- NbVO3(OH) [Cc]: r²SCAN+rVV10 theoretical minimum direct band gap 0.38 eV
- Sr2ThSe4 [Cmmm]: HSEsol theoretical minimum direct band gap 3.15 eV, ρ_calc 5.09 g/cc, energy relative to competing phases 62 meV/atom
- Cs2KMnO4 [P21/m]: r²SCAN+U theoretical minimum direct band gap 2.43 eV
- Tl2FeVS4 [P4222]: r2SCAN theoretical minimum direct band gap 0.81 eV
- Rb3Au3As2 [R-3m]: HSE06 theoretical minimum direct band gap 1.89 eV
- Ca2CdP2 [Cmc21]: HSE06 theoretical minimum direct band gap 2.05 eV; vs measured: optical gap 1.98 eV (at an unstated temperature, by optical measurements)
- BeTiN2 [P63mc]: r²SCANh theoretical minimum direct band gap 2.79 eV, ρ_calc 4.00 g/cc
- Al4AsP3 [I-42m]: HSEsol theoretical minimum direct band gap 2.09 eV, ρ_calc 2.75 g/cc, energy relative to competing phases 3 meV/atom
- PbFe4S7 [P1]: r2SCAN theoretical minimum direct band gap 0.90 eV
- LiTaF6 [R-3]: HSE06 theoretical minimum direct band gap 8.71 eV
- GeB4O8 [C2/c]: r²SCAN+rVV10 theoretical minimum direct band gap 6.14 eV
- NaCaSiO3(OH) [P21]: HSE06 theoretical minimum direct band gap 6.29 eV